Simulation summary

Task: estimate the hybrid DFT (HSE06) result for Pb3SeTe2 (No. 71) ((001) in-plane biaxial strain of +1%).
Answer: calculated smallest direct gap 0.996 eV, energy relative to the unstrained cell 1.745 meV/atom and mean in-plane stress, positive in tension 0.837 GPa

Task: estimate the r²SCAN-L result for Mg2HfTiO6 (No. 146) (+1.5% axial strain along [0001] at fixed cross-section).
Answer: calculated smallest direct gap 3.755 eV

Task: estimate the BLYP+D3 result for LuAlO3 (Imma).
Answer: calculated smallest direct gap 4.592 eV

Task: estimate the AM05 result for ZnMoN2 (No. 194) (+1% equibiaxial strain in (0001), other strain components zero).
Answer: calculated smallest direct gap 1.506 eV

Q: What does hybrid DFT (HSE06) give for Zr3GeO8 (I-42m) (+1% biaxial strain in the (110) plane)?
A: The calculated smallest direct gap is 5.906 eV.

Q: What does DFT (r2SCAN) give for chalcopyrite-type CuPN2 ((110) in-plane biaxial strain of -1.6%)?
A: The calculated smallest direct gap is 2.353 eV.

Task: estimate the hybrid DFT (HSE06) result for PdB2O4 (No. 15) (keeping the ZnB2O4 lattice) (remark: doubtful).
Answer: calculated smallest direct gap 1.482 eV

Task: estimate the rSCAN result for AgCd2GaSe4 (No. 121) (keeping the AgCd2InSe4 lattice).
Answer: calculated smallest direct gap 0.711 eV
Measurements on unstrained AgCd2GaSe4 (Pmn21) find a band gap of 1.7 eV (293 K, optical absorption edge).

Task: estimate the hybrid DFT (HSE06) result for rock-salt cadmium sulfide (No. 225) ((111) in-plane biaxial strain of +2%).
Answer: calculated smallest direct gap 2.406 eV
As measured, unstrained CdS (P63mc) has a band gap of 2.45 eV (298 K).

Task: estimate the r²SCAN+rVV10 result for CsRbPtH2 (No. 160).
Answer: calculated smallest direct gap 2.498 eV

Task: estimate the hybrid DFT (HSE06) result for Ge3SiO8 (No. 12).
Answer: calculated smallest direct gap 4.403 eV

Task: estimate the mTASK result for silver aluminum selenide (No. 156) ([1-100] axis strained uniaxially by -1.5%).
Answer: calculated smallest direct gap 2.546 eV
In the lab, unstrained AgAlSe2 (chalcopyrite, I-42d) shows a band gap of 2.55 eV.

Q: What does revPBE0 give for Hf2Pt2TlSb (No. 122) (keeping the Hf2Pt2AlSb lattice)?
A: The calculated smallest direct gap is 1.768 eV.

Q: What does LDA (VWN) give for InS (R-3m) (-3% biaxial strain in the (0001) plane)?
A: The calculated smallest direct gap is 1.080 eV.
When unstrained InS (Pnnm) is measured, the smallest direct gap is 2.44 eV (single crystal, 300 K, optical measurements).

Q: What does TASK give for GeSi3C3Sn (No. 8) ((010) in-plane biaxial strain of -0.5%)?
A: The calculated smallest direct gap is 0.538 eV.

Q: What does DFT (r2SCAN) give for Mg3ZnSe4 (No. 166)?
A: The calculated smallest direct gap is 1.810 eV.

Q: What does DFT (r2SCAN) give for MgZn5S2Se4 (Cm) (-0.5% uniaxial strain along [001])?
A: The calculated smallest direct gap is 2.189 eV.

Task: estimate the DFT-PBEsol result for GaBP2 (No. 160) ((10-10) in-plane biaxial strain of +1.5%) (remark: doubtful: the gap is so narrow that the bands may be crossed or inverted).
Answer: calculated smallest direct gap 1.101 eV

Task: estimate the hybrid DFT (HSE06) result for BeCuAs (No. 166) (keeping the BeCuP lattice).
Answer: calculated smallest direct gap 2.204 eV

Task: estimate the hybrid DFT (HSE06) result for InGa5Sb6 (No. 156).
Answer: calculated smallest direct gap 0.438 eV and hole mass (harmonic mean over directions) 0.086 m_e

Q: What does hybrid DFT (HSE06) give for SrPdO3 (No. 12) ((010) in-plane biaxial strain of +2%)?
A: The calculated smallest direct gap is 3.328 eV.

Task: estimate the DFT (r2SCAN) result for calcium metavanadate (No. 12) ([001] axis strained uniaxially by +1%).
Answer: calculated smallest direct gap 3.245 eV

Task: estimate the HISS result for Ir4P4Te3S (R3) (+1.5% biaxial strain in the (0001) plane).
Answer: calculated smallest direct gap 2.702 eV, energy relative to the unstrained cell 8.064 meV/atom and mean in-plane stress, positive in tension 4.811 GPa

Task: estimate the DFT (r2SCAN) result for SiH3I (Pmn21).
Answer: calculated smallest direct gap 4.157 eV